Within GGA-PBEsol, Heusler SmAu2In is found to have a f-electron excitation energy to the unoccupied bands in the Hubbard-I approximation of 5.6 eV.
Bi$_{2}$CdS$_{4}$ [I$\bar{4}$2d] was studied in HSE06, where its computed direct band gap equals 1.92 eV.
GaSeBr [Pnnm] was studied in DD-r2SCANH with spin-orbit coupling, where its computed bandgap equals 3.75 eV.
Within r2SCAN+rVV10, IrTeCl [P63mc] is found to have a magnetic moment per atom of 0.00 μB/atom.
LiHf$_{3}$H$_{8}$ [Pm$\bar{3}$m] was studied in r²SCAN, where its E$_{f}$ equals -0.52 eV/atom.
Na$_{2}$PtO$_{3}$ [C2/m] was studied in HSE06, where its computed direct band gap equals 3.44 eV.
RbScS$_{2}$ [R$\bar{3}$m] was studied in HSE06, where its computed direct band gap equals 3.68 eV.
CsTaB2O6 [Pmn21] was studied in HSE06, where its volume equals 14.7 Å³ per atom. Experimentally, it has a volume of 14.41 Å³/atom (diffraction).
NiCoAc$_{2}$O$_{6}$ [R$\bar{3}$] was studied in r2SCAN+U, where its magnetic moment per atom equals 0.30 μB/atom.
Within r²SCAN, Ag$_{3}$VO$_{4}$ [C2] (spin-paired calculation) is found to have a volumetric mass density of 6.17 g/cc and an energy of cohesion of 4.29 eV/atom.
LiZn$_{2}$AlS$_{4}$ [Pmn2$_{1}$] was studied in GGA-PBE, where its magnetic moment per atom equals 0.00 μB/atom.
KHgAs [P6$_{3}$/mmc] was studied in r²SCAN, where its volume equals 29.9 Å³ per atom. When it is measured, the volume is 29.24 Å³/atom (diffraction).
MgPt2Al [Fm-3m] was studied in r²SCAN, where its E$_{f}$ equals -0.97 eV/atom.
Within r²SCAN, BeB$_{2}$Se$_{4}$ [I$\bar{4}$] is found to have an E$_{f}$ of -0.36 eV/atom.
CsVO$_{3}$ [Pbcm] was studied in r²SCAN, where its computed bandgap equals 3.49 eV. When it is measured, the optical gap is 3.4 eV (absorption edge, approximate).
SrSiF$_{6}$ [F$\bar{4}$3m] was studied in GGA-PBE, where its magnetic moment per atom equals 0.00 μB/atom.